compound & space group & case & functional & remark & result & experiment \\
\hline
zirconium hafnium oxide (ZrHfO$_4$) & P$\bar{4}$m2 & at 6 GPa & PBE & - & a 3.576 Å; cell length c 5.168 Å; density ρ 8.383 g/cc; avg. NN distance r$_{NN}$ 2.070 Å; min. Zr–1NN distance 2.075 Å; longest Zr–X distance (X = first-shell neighbor) 2.075 Å & - \\
W$_2$Mo$_2$S$_3$Se$_5$ & P3m1 & - & PET-OMat-S+D3(BJ) (machine-learned potential) & - & volume 18.9 Å³/atom & - \\
fluorite-type PtAl$_2$ & - & - & r²SCAN+SOC & - & mean density of states in a window of roughly ±0.2 eV centred on E$_F$ 0.376 states/eV per atom; average Fermi velocity 9.836 10⁵ m/s & - \\
In$_2$TaNb$_3$Ge$_4$Sb$_2$ & I4mm & - & SevenNet-l3i5 (machine-learned potential) & without LO-TO splitting & ω$_{max}$(Γ) 275 cm⁻¹ & - \\
In$_6$Ga$_2$Se$_5$S$_3$ & P3m1 & +3% uniaxial strain along [1-100] & PBE+D3(BJ) & - & a 3.989 Å; cell length c 32.20 Å; density ρ 5.031 g/cc; avg. NN distance r$_{NN}$ 2.574 Å; min. Ga–1NN distance 2.524 Å; longest Ga–X distance (X = first-shell neighbor) 2.632 Å & - \\
NbAl & Cmmm & - & AM05 & - & calculated electronic band gap 0.00 eV & - \\
cesium lead iodide (CsPbI$_3$) & Pm$\bar{3}$m & - & r2SCAN & - & CBM effective mass 0.18 m₀ & - \\
intermetallic LuNi$_4$Sn & F$\bar{4}$3m & +0.5% biaxial strain in the (001) plane & PBE & - & volume 14.4 Å³/atom & unstrained LuNi4Sn (F-43m): volume = 14.18 Å³/atom (diffraction) \\
Hf3ZrTa2N6 & C2 & - & PW91 & - & mean density of states in a window of roughly ±0.4 eV centred on E$_F$ 0.343 states/eV per atom & - \\
tungsten molybdenum nitride (WMo$_2$N$_3$) & P6$_3$/mmc & -2.4% biaxial strain in the (0001) plane & PBEsol & - & relative change in the (0001) interplanar spacing 1.463 % & - \\
monoclinic Ni$_4$B$_3$ & - & - & SevenNet-0 (machine-learned potential) & - & volume 8.5 Å³/atom & volume = 8.52 Å³/atom (diffraction) \\
PbSnSeTe & P4/mmm & +1.5% uniaxial strain along [100] & r2SCAN & - & volume 31.2 Å³/atom & - \\